DFT results

| compound | space group | system | functional | remark | top optical phonon [cm-1] | experimental value |
|---|---|---|---|---|---|---|
| ZrNb3C3 | R3m | - | PBEsol | without LO-TO splitting | 673 | - |
| CuRhZrSc | F-43m, cubic | +2.25% biaxial strain in (001), no Poisson relaxation | PBEsol | without LO-TO splitting | 226 | - |
| Ba2N2F | C2/c, monoclinic | biaxially strained by -1% in the (001) plane | r²SCAN | without LO-TO splitting | 1320 | - |
| GaSb2BAs4 | P3m1, trigonal | with the lattice vectors of GaAl2BAs4 | r²SCAN | without LO-TO splitting | 617 | - |
| Cu2AuPSe4 | I-42m, tetragonal | - | vdW-DF-cx | without LO-TO splitting | 338 | - |
| NiZnH3 | Pm-3m, cubic | - | PBEsol | without LO-TO splitting | 1354 | - |
| ZrHfFe2Mn2Si4 | C222, orthorhombic | [010], [001] shear strain component = +3.6% | SevenNet-0 (machine-learned potential) | doubtful: it relaxed to a cell whose proportions differ from the given one's by over 8%; without LO-TO splitting | 501 | - |
| HgTe | F-43m | -1.2% biaxial strain in the (001) plane | Stillinger-Weber (force field) | without LO-TO splitting | 172 | HgTe (zinc blende, F-43m): highest zone-centre phonon 116 cm⁻¹ (film, 1.5 K, resonant Raman scattering) |
| 3R-MoS2 | R3m | -2% uniaxial strain along [1-100] | r2SCAN+D3(BJ) | without LO-TO splitting | 475 | unstrained MoS2 (P63/mmc): highest zone-centre phonon 470 cm⁻¹ (300 K, infrared reflectivity) |
| LaPtSi3 | I4mm | - | PET-OMAD-S (machine-learned potential) | without LO-TO splitting | 402 | - |
| Na2LiGaF6 | Fm-3m | - | r²SCAN | without LO-TO splitting | 599 | - |
| InAlPAs | P2221 | - | r²SCAN | without LO-TO splitting | 393 | - |
| Al3PtNb2 | Cmmm, orthorhombic | biaxially strained by -1% in the (001) plane | r²SCAN | without LO-TO splitting | 354 | - |
| TiW2Ta | Pm, monoclinic | - | PBEsol | without LO-TO splitting | 255 | - |
| ZnN6 | P21/c, monoclinic | biaxially strained by -1% in the (001) plane | rVV10 | without LO-TO splitting | 2185 | - |
| NiTiAs | P63/mmc, hexagonal | - | PBEsol | without LO-TO splitting | 318 | - |
| PdSn | P63/mmc | on the lattice of AuSn | LDA | without LO-TO splitting | 192 | - |
| InNa2CsCl6 | R3, rhombohedral | - | PET-OMAD-S (machine-learned potential) | without LO-TO splitting | 265 | - |
| Mg5In | P4/mmm, tetragonal | - | PET-OMAD-S (machine-learned potential) | without LO-TO splitting | 246 | - |
| InCdAsS | R3m, rhombohedral | with the lattice vectors of CdInPS | PBEsol | without LO-TO splitting | 296 | - |
| WZr4 | I4/m, tetragonal | - | PBEsol | without LO-TO splitting | 191 | - |
| AuCs5O2S | P4/mmm, tetragonal | - | r²SCAN | without LO-TO splitting | 583 | - |
| Al2Cd3ZnSr2Si2 | C2, monoclinic | - | r²SCAN | without LO-TO splitting | 382 | - |
| ZrWSe3Te | P3m1 | - | r2SCAN+rVV10 | without LO-TO splitting | 286 | - |
| ScInS3 | Cmc21 | - | HSE06+D3(BJ) | without LO-TO splitting | 389 | - |
| PdMn7 | Im-3m, cubic | - | HSE06 | without LO-TO splitting | 239 | - |
| Nb3Ta4 | P6/mmm, hexagonal | - | PBEsol | without LO-TO splitting | 325 | - |
| Sc2TiB6 | P6/mmm | - | LDA | without LO-TO splitting | 879 | - |
| Sr4GeTeI2 | P2/m, monoclinic | ε_[100] = +3%, uniaxial | r²SCAN | without LO-TO splitting | 162 | - |
| Ir4GeSi | P4mm | - | HSE06 | without LO-TO splitting | 492 | - |
| SnBa3O4 | I4/mmm, tetragonal | - | PBEsol | without LO-TO splitting | 487 | - |
| InFe2Nb | Fm-3m, cubic | - | PBEsol | without LO-TO splitting | 255 | - |